Simulation summary

1. CsMg2Cd2P3 (space group R-3m): DFT-PBEsol (remark: without LO-TO splitting) highest zone-center phonon frequency 378 cm⁻¹
2. La₂CaSiN (space group P4/mmm, no. 123): HISS lowest optical phonon at the zone centre (negative if imaginary) 80.60 cm⁻¹
3. WRh5 (space group P-62m): PET-OMAD-S (machine-learned potential) elastic constant C44 119.9 GPa, Poisson's ratio (Hill average) 0.313, longitudinal speed of sound in a polycrystal 5.818 km/s, transverse speed of sound in a polycrystal 3.036 km/s, elastic Debye temperature 422.6 K
4. AgLiTe (space group P6̄m2, no. 187): vdW-DF3-opt2 formation energy -0.33 eV per atom
5. beta-MgCl2 (space group P-3m1): rev-vdW-DF2 volume 22.3 Å³ per atom [measured: volume 22.68 Å³/atom (diffraction)]
6. BeCuP (space group P63mc): SevenNet-l3i5 (machine-learned potential) shear modulus (Hill average) 32.60 GPa, Young's modulus (Hill average) 86.80 GPa, elastic constant C11 191.0 GPa, elastic constant C12 71.32 GPa, elastic constant C13 33.96 GPa, elastic constant C33 134.3 GPa
7. Mg3Sb2 (space group P-3m1): PBE0 computed band gap 1.18 eV [measured: band gap 0.82 eV (hexagonal)]
8. SrRhO6I (space group P312): DFT (LDA) hole mass (harmonic mean over directions) 3.340 m_e
9. Li₂Na₂Cl₃Br (space group P4/mmm, no. 123): DFT-PBEsol volume 20.4 Å³ per atom
10. Be₇CdS₅Se₃ (space group P3m1, no. 156), biaxial ε_∥ = +1.5%, (0001) plane: DFT-PBEsol (remark: without LO-TO splitting) highest zone-center phonon frequency 628 cm⁻¹
11. Al₂GaIn₃P₆ (space group Pmm2, no. 25): GW (G₀W₀@r2SCAN) computed smallest direct gap 2.401 eV
12. TiV2Sb (space group Ama2): DFT-r2SCAN density of states within about 0.2 eV of the Fermi level 1.238 states/eV per atom
13. Ti₂NP (space group P6₃/mmc, no. 194): DFT-HSE06 volume 11.9 Å³ per atom
14. RhScLiP (space group F4̄3m, no. 216): DFT-PBEsol hole mass (harmonic mean over directions) 0.361 m_e, shear modulus (Hill average) 57.57 GPa, Young's modulus (Hill average) 151.5 GPa, elastic constant C11 181.5 GPa, elastic constant C12 114.5 GPa
15. HgPb₂S₂Se (space group P3̄m1, no. 164): DFT-PBEsol (remark: doubtful: the cell is unstable against strain in DFT) elastic constant C11 68.34 GPa, elastic constant C12 74.14 GPa, elastic constant C13 51.16 GPa, elastic constant C33 84.12 GPa, elastic constant C44 -4.45 GPa
16. HgIn₄SeTe₂ (space group P2/m, no. 10), at 4 gigapascals: DFT-PBEsol volume 25.3 Å³ per atom
17. Fe₂Cu₄SiGeS₈ (space group Pm, no. 6): SevenNet-l3i5 (machine-learned potential) volume 18.4 Å³ per atom
18. InHF₂ (space group C2/m, no. 12): DFT-PBEsol computed band gap 2.44 eV
19. lime (CaO), uniaxially strained by -1.5% along [110]: DFT-HSE06 computed smallest direct gap 5.636 eV [measured: unstrained CaO (NaCl type, Fm-3m): smallest direct gap 6.88 eV (single crystal, 2 K, direct gap at X point)]
20. AgCu₅ (space group P6̄m2, no. 187): vdW-DF-cx formation energy 0.08 eV per atom
21. Nb₂WTa₂ (space group I4mm, no. 107): DFT-PBEsol elastic constant C33 304.7 GPa, elastic constant C44 45.46 GPa, Drude plasma energy (mean over directions) 7.848 eV, Drude plasma energy (in the basal plane) 8.191 eV, Drude plasma energy (along c) 7.113 eV, resistivity times mean free path, ρλ (mean over directions) 5.087 10⁻¹⁶ Ω m²
22. PtZr₂Ti (space group Ama2, no. 40): HISS volume 18.6 Å³ per atom
23. InAl2NAs2 (space group P3m1), -1.5% biaxial strain in the (0001) plane: DFT-PBEsol energy relative to the unstrained cell 5.065 meV/atom, mean in-plane stress, positive in tension -2.697 GPa
24. InTa₃ (space group P4/mmm, no. 123), uniaxially strained by +1.6% along [001]: DFT (LDA) volume 18.0 Å³ per atom
25. Co₂Ge₂STe₃ (space group R3m, no. 160), in the unit cell of Sn₂Ge₂STe₃: DFT-PBEsol density of states within about 0.2 eV of the Fermi level 0.632 states/eV per atom, spin polarisation near the Fermi level 14.73 %, largest spin moment on one atom 0.643 μB
26. GeSi11 (space group Pmm2): r2SCAN+rVV10 computed smallest direct gap 0.841 eV
27. Ti6RhTe2 (space group P-62m): DFT-HSE06 density of states within about 0.2 eV of the Fermi level 0.543 states/eV per atom
28. Pb₂Ge₂STe₃ (space group R3m, no. 160), biaxial ε_∥ = +1.2%, (0001) plane: RS-DDH computed smallest direct gap 1.015 eV
29. CuBa₂Si (space group R3m, no. 160): DFT-r2SCAN resistivity at 300 K 52.6 μΩ cm
30. InY₃O₆ (space group R3, no. 146): DFT-PBEsol (remark: doubtful) hole mass (harmonic mean over directions) 4.439 m_e
31. HfAuGa (space group F-43m): PET-OMat-S (machine-learned potential) lowest optical phonon at the zone centre (negative if imaginary) 151.4 cm⁻¹
32. ZrTe4 (space group P4/mcc): DFT-PBEsol density of states within about 0.2 eV of the Fermi level 0.312 states/eV per atom, shear modulus (Hill average) 24.15 GPa, Young's modulus (Hill average) 57.48 GPa, elastic constant C11 80.28 GPa, elastic constant C12 15.69 GPa, elastic constant C13 11.73 GPa